Computed values

Ba2Fe4P3Br3 [Amm2], +3% uniaxial strain along [100]
functional: DFT (PBE)
magnetic moment: 0.90 μB/atom

Zn$_{2}$AuMn$_{3}$ [Cmmm], uniaxially strained by +1.6% along [001]
functional: r2SCAN+rVV10
magnetic moment: 1.87 μB/atom

LiCo4PBi2 [P4/mmm]
functional: WC
magnetic moment: 0.17 μB/atom

FeBi$_{2}$AlO$_{6}$ [R3], external pressure of 20 GPa
functional: DFT (PBEsol)
magnetic moment: 0.10 μB/atom

bcc Co
functional: r2SCAN+rVV10
magnetic moment: 1.91 μB/atom
lab value: saturation moment per atom = 1.41 μB (bcc)

VTi$_{2}$HfO$_{8}$ [Pm], uniaxially strained by +0.8% along [100]
functional: BLYP
magnetic moment: 0.08 μB/atom

CuNi$_{2}$Co [P2/m]
functional: r2SCAN meta-GGA
magnetic moment: 0.78 μB/atom

CoCs$_{3}$Br$_{5}$ [I4/mcm], -1% equibiaxial strain in (001)
functional: DFT (PBE)
magnetic moment: 0.33 μB/atom

LaTbTe$_{6}$, freestanding sheet, ε$_{biax}$ = +1.6% in plane
functional: DFT (PBEsol)
magnetic moment: 0.76 μB/atom

AlCo$_{4}$Ge$_{3}$ [R3]
functional: r2SCAN meta-GGA
magnetic moment: 0.38 μB/atom

NiAs-type CrSb [P6$_{3}$/mmc]
functional: DFT-LDA
magnetic moment: 1.26 μB/atom

C14 Laves phase Fe$_{2}$Ti [P6$_{3}$/mmc]
functional: DFT-LDA
magnetic moment: 0.37 μB/atom

CrTiCN [Cm]
functional: DFT-LDA
magnetic moment: 0.00 μB/atom

Ni$_{2}$LaCaC$_{6}$ [Fm-3m], same cell size and shape as CaLaNi$_{2}$O$_{6}$
functional: DFT (PBEsol)
magnetic moment: 0.00 μB/atom

Cr$_{3}$TiO$_{6}$ [R3], uniaxially strained by -2% along [1-100]
functional: DFT (PBEsol)
magnetic moment: 0.20 μB/atom

Cu$_{2}$PtNiCo$_{4}$ [P2/m]
functional: r2SCAN meta-GGA
magnetic moment: 1.06 μB/atom

FeBiSc$_{2}$O$_{6}$ [R3]
functional: DFT (PBE)
magnetic moment: 0.50 μB/atom

VNb$_{3}$O$_{8}$ [Cmmm]
functional: revTPSS
magnetic moment: 0.28 μB/atom

NiAs2O6 [P-31m], +1% biaxial strain in the (0001) plane
functional: LDA+U
magnetic moment: 0.22 μB/atom

PrCd$_{3}$ [R-3m]
functional: DFT (PBE)
magnetic moment: 0.00 μB/atom

V4SSeTe6 [P3m1]
functional: DFT (PBEsol)
remark: doubtful
magnetic moment: 0.28 μB/atom

AlCoFeMn [F-43m]
functional: DFT (PBEsol)
magnetic moment: 0.75 μB/atom
lab value: saturation moment per atom = 0.775 μB (5 K, SQUID magnetometry)

Ni$_{2}$PCl [P3m1]
functional: DFT (PBE)
magnetic moment: 0.13 μB/atom

Ru$_{2}$CaSrO$_{6}$ [Imm2], uniaxially strained by +2% along [100]
functional: r2SCAN meta-GGA
magnetic moment: 0.40 μB/atom